First-principles data

formula & symmetry & case & functional & remark & calculated minimum direct energy gap [eV] & expt. \\
\hline
orthorhombic Pb$_{2}$InNbO$_{6}$ & Amm2, no. 38 & - & hybrid DFT (HSE06) & - & 4.012 & - \\
Sc2Te3 & - & sheet, +2% uniaxial strain along a shortest lattice vector & DFT-PBEsol & - & 0.894 & - \\
rhombohedral AsSbSTe$_{2}$ & R3m, no. 160 & - & r2SCAN+rVV10 & - & 0.609 & - \\
tetragonal perovskite BaTiO$_{3}$ & - & - & DFT-PBEsol & - & 2.192 & smallest direct gap = 3.05 eV (298 K, optical absorption) \\
Al2AsSb & P3m1 & -1% biaxial strain in the (0001) plane & PW91 & - & 0.402 & - \\
CuGaSSe & Cc & +2.4% biaxial strain in the (100) plane & DFT-PBE & - & 0.243 & unstrained CuGaSSe (I-42d): optical gap = 1.92 eV (temperature not clearly stated, probably 77 K, absorption) \\
cubic AgTaO$_{3}$ & - & (001) plane strained biaxially by -3%, remaining dimensions unchanged & DFT (r2SCAN) & - & 2.498 & - \\
cubic PbTiO$_{3}$ & Pm$\bar{3}$m, no. 221 & optimization started from an orthorhombic Pmmm cell & revPBE & - & 1.689 & - \\
trigonal CaCd$_{2}$P$_{2}$ & P$\bar{3}$m1, no. 164 & at p = 1.5 GPa & GW (G0W0@PBE) & - & 1.518 & CaCd2P2 (P-3m1) at ambient pressure: band gap = 1.58 eV (powder, photoluminescence) \\
AlIn2GaS6 & R3 & - & DFT-PBEsol & - & 1.060 & - \\
WMoSe4 & P-6m2 & - & GLLB-SC & - & 1.646 & WMoSe4 (alloy, P63/mmc): smallest direct gap = 1.6 eV (80 K, reflectance) \\
K2Te & Fm-3m & at 4 GPa & GW (G0W0@LDA) & - & 4.143 & - \\
m-ZrO$_{2}$ & - & - & r2SCAN+rVV10 & - & 4.138 & smallest direct gap = 5.3 eV (monoclinic, electron energy loss spectroscopy) \\
AlSb & - & under uniaxial strain of -3% in the [111] direction, other dimensions fixed & DFT-PBEsol & - & 1.313 & unstrained AlSb (F-43m): smallest direct gap = 2.27 eV (300 K) \\
Br₃Cl₃Cs₃KRb₂ & Cmm2, #35 & - & HSE06@PBE & - & 5.425 & - \\
Hf3ZrO8 & P-4m2 & - & GW (G0W0@PBE) & - & 6.015 & - \\
rhombohedral Cd$_{2}$SeTe & R3m, no. 160 & (0001) in-plane biaxial strain of -2.4% & HSE06@PBE & - & 0.822 & - \\
CdO₄S & Cmcm, No. 63 & - & r2SCAN+rVV10 & - & 4.342 & - \\
romarchite (SnO) & - & - & r2SCAN+rVV10 & doubtful: the gap is so narrow that the bands may be crossed or inverted & 2.127 & smallest direct gap = 2.27 eV \\
Ge9Si7 & Pm & +1.2% biaxial strain in the (100) plane & DFT-PBEsol & doubtful: the gap is so narrow that the bands may be crossed or inverted & 0.088 & - \\
hexagonal W$_{2}$S$_{3}$Se & P$\bar{6}$m2, no. 187 & P$\bar{6}$m2-type order, 20% pairs of dissimilar atoms & r2SCAN+D3(BJ) & - & 1.139 & - \\
rhombohedral LiBiTi$_{2}$O$_{6}$ & R3, no. 146 & - & r2SCANh & - & 3.915 & - \\
tetragonal Sr$_{2}$HfZrO$_{6}$ & P4/m, no. 83 & at the lattice parameters of Sr$_{2}$HfTiO$_{6}$ & DFT (r2SCAN) & - & 4.258 & - \\
cubic Tl$_{2}$TeCl$_{6}$ & Fm$\bar{3}$m, no. 225 & uniaxial strain ε = +2% along [001] & GW (G0W0@PBE) & - & 3.661 & - \\
tetragonal GaAl$_{2}$Sb$_{3}$ & I$\bar{4}$m2, no. 119 & uniaxial strain ε = -1% along [001] & PBE0 & - & 1.970 & - \\
TaVO5 & Pm & at 6 GPa & DFT-PBE & - & 1.367 & - \\
triclinic H$_{2}$SeO$_{3}$ & P1, no. 1 & - & HSE06@PBE & - & 6.187 & - \\
SnSb2Te4 & - & sheet, +3% uniaxial strain in its plane, at right angles to a shortest lattice vector & DFT (LDA) & - & 0.680 & - \\
MgZnSe2 & R-3m & +1% uniaxial strain along [0001] & DFT-PBE & - & 0.605 & - \\
Sr2SnTiO6 & P4/mmm & - & LAK & - & 3.589 & - \\
GaS & - & sheet, +1.2% biaxial strain in its plane & PBE0 & - & 3.642 & - \\
wurtzite MgO & - & - & HSE06+D3(BJ)-ATM & - & 5.094 & MgO (rock salt, Fm-3m): band gap = 7.7 eV \\